Simulation summary

formula & space group & case & experimental value & theory & atomic volume [A^3/atom] \\
\hline
C4 Ge1 Si4 Sn1 & P3m1, no. 156 & under biaxial strain of +0.75% in the (0001) plane & - & rev-vdW-DF2 & 13.6 \\
w-BN & P63mc & - & BN (F-43m): volume = 5.91 Å³/atom (diffraction) & r2SCAN+rVV10 & 5.9 \\
FeB-type TiSi & Pnma & +1.5% uniaxial strain along [010] & - & DFT-PBE & 15.0 \\
GeSi3 & P3m1 & +1% biaxial strain in the (10-10) plane & - & DFT-PBE & 21.6 \\